DFT (r2SCAN) gives the (11-20) surface of barium nickel germanide Ba2NiGe [R3m, #160] (d_slab = 4.3 Å) a vacuum work function of 2.42 eV.
HISS+SOC gives the La-Ir-Al compound LaIrAl2 [R3m, #160] a calculated E_gap of 0.00 eV.
DFT (r2SCAN) predicts that ZrTi3N4H4 [I4mm, #107] has a 589 nm reflectivity of 34.90 %, a refractive index at 589 nm of 3.802, an Im(ñ) at 589 nm of 0.549, a refractive index at 193 nm of 2.229 and an Im(ñ) at 193 nm of 1.785.
As measured, bulk PdSi (B31, Pnma) has a band gap of 0 eV (a metal, no gap). hybrid DFT (HSE06) predicts that the (110) surface of MnP-type PdSi [Pnma] (5.8 Å film) has a calculated E_gap of 0.00 eV.
r2SCAN+rVV10 gives a neutral vacancy on the Co sublattice in Ru-Co-Ni-Al compound Ru2CoNi3Al6 [P3m1, #156] (48-atom supercell, elemental reference states) a defect formation energy of 1.21 eV.
DFT-PBEsol gives a (100)-cut slab of Pt-In compound Pt4In (~9 Å slab cut parallel to {310} of the cubic parent structure, with Ni occupying the outermost Pt sites) a magnetization M of 0.11 μB per atom.
hybrid DFT (HSE06) gives the yttrium scandium indium nitride Y2Sc2In3N7 [R3m, #160] a calculated largest eigenvalue gap in the neighborhood of the Fermi level of 2.160 eV and a calculated electronic gap between occupied and empty levels of 2.160 eV.
DFT (r2SCAN) gives MgYPt2 [P4/mmm] (remark: doubtful: it relaxed to a cell whose proportions differ from the given one's by over 8%) a heat of formation of -1.10 eV atom⁻¹.
DFT-PBEsol gives the indium gallium aluminum antimonide InGaAl3Sb5 [Cm, #8] (remark: doubtful) an εs of 16.1.
r2SCAN+SOC predicts that a neutral Pt vacancy (5-fold site) in Sr2Pt3InGe4 [P-4m2] (30-atom cell, from the pure elements) (remark: doubtful: it includes the strain energy of another functional's geometry) has a defect formation energy of 2.37 eV.
Measurements on SrZnO2 (Pnma) find a volume of 13.90 Å³/atom (diffraction). optB88-vdW predicts that SrZnO2 [Cmcm] has an average volume per atom of 14.0 Å3/atom.
hybrid DFT (HSE06) gives Si substituting for Ge (next to 1 Ni, 3 Ru and 5 Ti) in titanium ruthenium nickel germanide Ti2RuNiGe2 [Pmn2_1, #31] (on 1 of 8 sublattice sites) a substitution energy of -0.77 eV.
DFT (r2SCAN) predicts that the (110) surface of magnesium thallium chloride MgTl2Cl4 [C2/m, #12] (d_slab = 10.8 Å) has an electron affinity of 2.47 eV.
N12 predicts that Zn substituting for Pt in Ti3Pt [Pm-3n] (1 in 8) has a substitution energy of 2.04 eV.
DFT-PBEsol gives Sc2PAs [P63/mmc] a heat of formation of -1.44 eV atom⁻¹.
DFT (r2SCAN) gives Fe substituting for Li in ilmenite-type LiNbO3 (on 1 of 8 sublattice sites) a net spin magnetization integrated over the cell of 3 μB and a maximum local spin moment of 3.443 μB.
HISS gives W substituting for Pd (next to 5 Pd and 5 Ti) in Ti-Pd compound Ti3Pd5 [P4/mmm, #123] (on 1 of 20 sublattice sites) a density of electronic states g(E) within roughly 0.4 eV on either side of the Fermi level of 0.528 states/eV per atom.
DFT-PBEsol gives a neutral vacancy on the Ag sublattice in Ca-Pd-Ag compound Ca3Pd7Ag2 [C2/m, #12] (36-atom supercell, elemental reference states) (remark: doubtful: it relaxed to a cell whose proportions differ from the given one's by over 8%) a defect formation energy of 0.96 eV.
DFT (r2SCAN) predicts that the lithium strontium niobium oxide LiSr4Nb3O12 [Im-3m, #229] has an electron effective mass of 0.79 m0.
DFT (r2SCAN) gives Pd substituting for Pt in Rh-Co-Pt compound RhCo6Pt [P4/mmm, #123] (on 1 of 4 sublattice sites) a density of electronic states g(E) within roughly 0.4 eV on either side of the Fermi level of 0.764 states/eV per atom, a spin polarisation of the electronic states near the Fermi level of -66.30 %, a net spin magnetization integrated over the cell of 53.03 μB and a maximum local spin moment of 2.105 μB.
DFT (LDA) predicts that Mn substituting for Sn in NiAs-type SnCu (on 1 of 16 sublattice sites) has a density of electronic states g(E) within roughly 0.4 eV on either side of the Fermi level of 0.359 states/eV per atom, a spin polarisation of the electronic states near the Fermi level of -8.65 %, a net spin magnetization integrated over the cell of 4.428 μB and a maximum local spin moment of 3.920 μB.
HISS gives a neutral vacancy on the Ga sublattice (site 1 of 2) in scandium gallium aluminum nitride Sc3Ga2Al3N8 [P3m1, #156] (64-atom host supercell) a calculated largest eigenvalue gap in the neighborhood of the Fermi level of 1.746 eV, a calculated electronic gap between occupied and empty levels of 1.746 eV, a net spin magnetization integrated over the cell of 3 μB and a maximum local spin moment of 0.722 μB.
rev-vdW-DF2 gives a nanosheet of SrPbZn2O2S2 [P3m1, #156] (2-layer slab) a cleaving energy of 2.33 J m-2.
PBEsol+DMFT predicts that the Ru-Ir compound RuIr3 [Pm-3m, #221] has a calculated E_gap of 0.00 eV.
TM predicts that SrSeO3(100) surface [Pnma, #62] (d_slab = 6.2 Å) (remark: doubtful: the run may have ended in a false, metastable or unconverged electronic or spin state) has an electron affinity of 2.11 eV.
r2SCAN+D3(BJ) gives a nanosheet of 1T-TaTe2 [P-3m1, #164] (1L) a vacuum work function of 4.47 eV.
MACE-MPA-0 (machine-learned potential) gives neutral Fe on the Co site in Zr-Fe-Co compound ZrFeCo4 [F-43m, #216] (24-atom supercell, elemental reference states) a defect formation energy of -0.06 eV.
DFT-PBEsol predicts that Li substituting for Pd in La-Rh-Pd-Ga compound LaRhPdGa2 [I-4m2, #119] (on 1 of 5 sublattice sites) has a density of electronic states g(E) within roughly 0.4 eV on either side of the Fermi level of 0.652 states/eV per atom.
DFT-PBEsol predicts that the (001) surface of Ca-Ir-Ga-Al compound CaIrGaAl [C2/m, #12] (d_slab = 7.1 Å) has a density of electronic states g(E) within roughly 0.2 eV on either side of the Fermi level of 0.578 states/eV per atom.
hybrid DFT (HSE06) predicts that the Sc-Pt-Pd compound Sc2PtPd [P4/mmm, #123] has a density of electronic states g(E) within roughly 0.4 eV on either side of the Fermi level of 0.481 states/eV per atom.
hybrid DFT (HSE06) predicts that the palladium bismuth oxide Pd6BiO8 [Fm-3m, #225] has a density of electronic states g(E) within roughly 0.4 eV on either side of the Fermi level of 0.171 states/eV per atom.
DFT (r2SCAN) gives the (010) surface of Ca-Mg-Au-Ga compound Ca2Mg3Au2Ga [Cm, #8] (d_slab = 6.5 Å) a surface formation energy of 0.91 J m-2.